First-principles data

When Ru1 Si1 W1 (space group F-43m, no. 216) is calculated with DFT-r2SCAN, the isotropic shear modulus μ (Hill approximation) is 89.66 GPa, the polycrystalline Young's modulus (Hill) is 239.3 GPa, the elastic constant C11 is 325.3 GPa, the elastic constant C12 is 198.8 GPa, the elastic constant C44 is 113.3 GPa and the Poisson's ratio (Hill) is 0.335.

When F1 H1 Na2 (space group P4/mmm, no. 123) is calculated with PET-OMAD-S (machine-learned potential), the isotropic shear modulus μ (Hill approximation) is 26.86 GPa, the polycrystalline Young's modulus (Hill) is 62.00 GPa, the highest Γ-point phonon frequency of the simulation cell is 838.5 cm⁻¹, the energy of mixing ΔE_mix (reference states: NaF and NaH, both in space group Fm-3m) is 0.665 meV atom⁻¹, the Poisson's ratio (Hill) is 0.154 and the polycrystalline P-wave velocity is 5.593 km/s.

When ordered K2Se0.5S0.5 (space group P4/mmm, no. 123) is calculated with PET-OMAD-S (machine-learned potential), the isotropic shear modulus μ (Hill approximation) is 9.60 GPa, the polycrystalline Young's modulus (Hill) is 24.47 GPa, the highest Γ-point phonon frequency of the simulation cell is 164.8 cm⁻¹, the energy of mixing ΔE_mix (reference states: K2S and K2Se, both in space group Fm-3m) is 2.447 meV atom⁻¹, the Poisson's ratio (Hill) is 0.274 and the polycrystalline P-wave velocity is 3.810 km/s.

We ran DFT (LDA) on rock-salt lead(II) telluride (space group Fm-3m, no. 225) and found that its isotropic shear modulus μ (Hill approximation) is 29.17 GPa, its polycrystalline Young's modulus (Hill) is 73.24 GPa, its elastic constant C11 is 138.8 GPa, its elastic constant C12 is 5.45 GPa, its elastic constant C44 is 15.50 GPa and its highest Γ-point phonon frequency of the simulation cell is 88.71 cm⁻¹. Measurements on PbTe (Fm-3m) find a shear modulus of 21.1 GPa (300 K, ultrasonic pulse-echo), a Young's modulus of 56 GPa (cubic, 293 K, polycrystal average from single-crystal data), a C11 of 107.95 GPa (altaite, 298 K), a C12 of 7 GPa (single crystal, 300 K) and a C44 of 13.4 GPa (300 K).

We ran PET-OMAD-S (machine-learned potential) on hexagonal gallium(III) phosphide and found that its isotropic shear modulus μ (Hill approximation) is 44.38 GPa, its polycrystalline Young's modulus (Hill) is 111.7 GPa, its elastic constant C11 is 141.3 GPa, its elastic constant C12 is 53.39 GPa, its elastic constant C13 is 34.93 GPa and its elastic constant C33 is 165.2 GPa. In experiments on GaP (F-43m), the shear modulus is 55.3 GPa (isotropic average of measured elastic constants). In experiments on GaP (zincblende, F-43m), the Young's modulus is 142.9 GPa (isotropic polycrystal average).

When wurtzite aluminum nitride (biaxially strained by +1% in the (0001) plane) is calculated with DFT-PBEsol, the isotropic shear modulus μ (Hill approximation) is 117.8 GPa, the polycrystalline Young's modulus (Hill) is 292.9 GPa, the elastic constant C11 is 362.5 GPa, the elastic constant C12 is 123.2 GPa and the elastic constant C13 is 103.8 GPa. When unstrained AlN (P63mc) is measured, the shear modulus is 135 GPa (isotropic average of measured elastic constants), the Young's modulus is 350 GPa (typical value), the C11 is 410.5 GPa (single crystal, 300 K) and the C12 is 149 GPa. When unstrained AlN (wurtzite, P63mc) is measured, the C13 is 100 GPa (300 K).

We ran DFT-PBEsol on half-Heusler YPdBi (space group F-43m) and found that its isotropic shear modulus μ (Hill approximation) is 41.74 GPa, its polycrystalline Young's modulus (Hill) is 108.1 GPa, its elastic constant C11 is 141.6 GPa, its elastic constant C12 is 61.27 GPa, its elastic constant C44 is 42.83 GPa and its Poisson's ratio (Hill) is 0.295.

We ran PET-OMAD-S (machine-learned potential) on Ca1 N2 Sr1 Zn1 (space group Cmcm, no. 63) and found that its isotropic shear modulus μ (Hill approximation) is 37.48 GPa, its polycrystalline Young's modulus (Hill) is 96.46 GPa, its highest Γ-point phonon frequency of the simulation cell is 672.1 cm⁻¹, its energy of mixing ΔE_mix (reference states: Ca2ZnN2 and Sr2ZnN2, both in space group I4/mmm) is 22.77 meV atom⁻¹, its Poisson's ratio (Hill) is 0.287 and its polycrystalline P-wave velocity is 5.412 km/s.

We ran PET-OMAD-S (machine-learned potential) on ordered YSb0.5P0.5 (space group P4/mmm, no. 123) and found that its isotropic shear modulus μ (Hill approximation) is 43.60 GPa, its polycrystalline Young's modulus (Hill) is 109.5 GPa, its highest Γ-point phonon frequency of the simulation cell is 216.3 cm⁻¹, its energy of mixing ΔE_mix (reference states: YSb and YP, both in space group Fm-3m) is 108.7 meV atom⁻¹, its Poisson's ratio (Hill) is 0.255 and its polycrystalline P-wave velocity is 4.964 km/s.

When In3AlSb4 (space group P-4m2) is calculated with DFT-PBEsol, the isotropic shear modulus μ (Hill approximation) is 21.90 GPa, the polycrystalline Young's modulus (Hill) is 56.46 GPa, the elastic constant C11 is 78.03 GPa, the elastic constant C12 is 22.35 GPa, the elastic constant C13 is 34.46 GPa and the elastic constant C33 is 62.85 GPa.

We ran DFT (LDA) on NaCl-type sodium bromide and found that its isotropic shear modulus μ (Hill approximation) is 14.18 GPa, its polycrystalline Young's modulus (Hill) is 36.12 GPa, its elastic constant C11 is 57.67 GPa, its elastic constant C12 is 11.02 GPa, its elastic constant C44 is 10.04 GPa and its Poisson's ratio (Hill) is 0.274. When it is measured, the shear modulus is 11.6 GPa, the Young's modulus is 30 GPa (polycrystal, 298 K), the C11 is 39.7 GPa (NaCl type, single crystal, 298 K), the C12 is 10.01 GPa (300 K), the C44 is 9.98 GPa (300 K) and the Poisson's ratio is 0.26.

We ran DFT-PBEsol on Al1 Cu1 Ti1 (space group P3m1, no. 156) and found that its isotropic shear modulus μ (Hill approximation) is 46.39 GPa, its polycrystalline Young's modulus (Hill) is 122.7 GPa, its elastic constant C11 is 179.8 GPa, its elastic constant C12 is 72.41 GPa, its elastic constant C13 is 74.12 GPa and its elastic constant C33 is 245.0 GPa.

We ran DFT-PBEsol on ordered Ba0.5Sr0.5O (space group P4/mmm, no. 123) and found that its isotropic shear modulus μ (Hill approximation) is 46.00 GPa, its polycrystalline Young's modulus (Hill) is 116.8 GPa, its highest Γ-point phonon frequency of the simulation cell is 273.7 cm⁻¹, its Poisson's ratio (Hill) is 0.269, its polycrystalline P-wave velocity is 5.082 km/s and its transverse wave speed cT in a polycrystalline solid is 2.857 km/s.

When zinc-blende GaSb (space group F-43m) is calculated with DFT-PBEsol, the isotropic shear modulus μ (Hill approximation) is 31.01 GPa, the polycrystalline Young's modulus (Hill) is 77.46 GPa, the elastic constant C11 is 80.68 GPa, the elastic constant C12 is 36.80 GPa, the elastic constant C44 is 39.10 GPa and the Poisson's ratio (Hill) is 0.249. Experimentally, it has a shear modulus of 35.4 GPa (zincblende, isotropic polycrystal average), a Young's modulus of 88 GPa (zincblende, isotropic polycrystal average), a C11 of 87 GPa (single crystal), a C12 of 40.4 GPa (cubic, 298 K), a C44 of 43.25 GPa and a Poisson's ratio of 0.3 (sphalerite).

We ran PET-OMAD-S (machine-learned potential) on ordered ScAl0.5In2.5 (space group I4/mmm, no. 139) and found that its isotropic shear modulus μ (Hill approximation) is 30.12 GPa, its polycrystalline Young's modulus (Hill) is 79.39 GPa, its highest Γ-point phonon frequency of the simulation cell is 220.9 cm⁻¹, its energy of mixing ΔE_mix (reference states: ScAl3 and ScIn3, both in space group Pm-3m) is 28.52 meV atom⁻¹, its Poisson's ratio (Hill) is 0.318 and its polycrystalline P-wave velocity is 4.072 km/s.

We ran PET-OMAD-S (machine-learned potential) on ordered CdTe0.5S0.5 (space group Cm, no. 8) and found that its isotropic shear modulus μ (Hill approximation) is 14.44 GPa, its polycrystalline Young's modulus (Hill) is 39.35 GPa, its highest Γ-point phonon frequency of the simulation cell is 256.4 cm⁻¹, its energy of mixing ΔE_mix (reference states: CdS and CdTe, both in space group P63mc) is 37.77 meV atom⁻¹, its Poisson's ratio (Hill) is 0.363 and its polycrystalline P-wave velocity is 3.500 km/s.